When NaTaO3 (space group R-3c) is calculated with r2SCAN+U, the magnetization M is 0.00 μB per atom.
When hafnium carbide (space group P63/mmc) is calculated with DFT-r2SCAN, the V/N is 14.8 Å³/atom.
We ran DFT-HSE06 on Al3RhO6 (space group Pc) and found that its theoretical direct band gap is 3.99 eV and its theoretical band gap including spin-orbit coupling is 3.93 eV.
When IrGe2 (space group Fm-3m) is calculated with DFT-r2SCAN, the mass density is 10.82 g/cc, the energy above the convex hull of competing phases is 52 meV/atom, the cohesive energy (E_coh) is 5.18 eV/atom and the DOS at EF is 0.38 per eV per atom.
When the hafnium diantimonide (010) surface (space group Cmcm) is calculated with r2SCAN+rVV10, the work function Φ is 4.75 eV.
We ran DFT-HSE06 on La2Gd4O9 (space group C2/m) and found that its theoretical direct band gap is 4.98 eV, its mass density is 7.62 g/cc and its energy above the convex hull of competing phases is 34 meV/atom.
Measurements on ZnSnAs2 (I-42d) find a band gap of 0.75 eV. When chalcopyrite zinc tin arsenide is calculated with DFT-HSE06, the theoretical band gap Eg is 0.67 eV.
We ran HSEsol on Ga4As2O9 (space group P2/m) and found that its theoretical band gap Eg is 4.24 eV.
When TlCuO2 (space group R-3m) is calculated with DFT-r2SCAN, the mass density is 8.15 g/cc, the energy above the convex hull of competing phases is 106 meV/atom, the cohesive energy (E_coh) is 3.57 eV/atom and the DOS at EF is 0.26 per eV per atom.
When La6Sc4Al5SiO23N (space group C2) is calculated with DFT-HSE06, the V/N is 12.8 Å³/atom.
When BaZnSe2 (space group Pnma) is calculated with r2SCAN+rVV10, the V/N is 27.8 Å³/atom.
When ZrOSe (space group P4/nmm) is calculated with DFT-r2SCAN, the mass density is 6.86 g/cc, the energy above the convex hull of competing phases is 58 meV/atom and the cohesive energy (E_coh) is 6.29 eV/atom.
When Hf26Fe (space group I23) is calculated with DFT-r2SCAN (remark: the magnetic order is undecided), the magnetization M is 0.00 μB per atom.
We ran DFT-r2SCAN on LaMgSn (space group Pnma) and found that its maximum local magnetic moment is 0.29 μ_B, its magnetic polarization J is 0.11 T, its absolute spin polarisation at the Fermi level is 29 % and its energy by which FM order is favored over the best competing order is 33 meV per magnetic atom.
When the (103) surface of YTcN2 (space group Pnma) is calculated with DFT-r2SCAN (remark: on (103), C next to Tc, H to Tc and Y), the E_ads(dissociated CH4, adjacent fragments, r2SCAN) is -0.61 eV.
When CsTh2As2P (space group P3m1) is calculated with HSE06 with spin-orbit coupling, the theoretical band gap Eg is 1.13 eV.